Q: What does PET-OMat-S (machine-learned potential) give for ReO3-type aluminum trifluoride (relaxed from Pm-3m)?
A: The mean atomic volume is 12.0 Å3/atom.
As measured, AlF3 (R-3c) has a volume of 10.90 Å³/atom (diffraction).